Calculated properties

| formula | symmetry | expt. | method | result |
|---|---|---|---|---|
| lithium molybdenum oxide LiMoO2 | No. 2 | - | strained cells' stresses (r²SCAN) | longitudinal elastic constant supplied to AMSET 286 GPa |
| strontium rhodium boride Sr2Rh5B4 | No. 65 | Sr2Rh5B4 (Fmmm): volume = 14.64 Å³/atom (diffraction) | PBEsol | atomic volume 14.0 A^3/atom |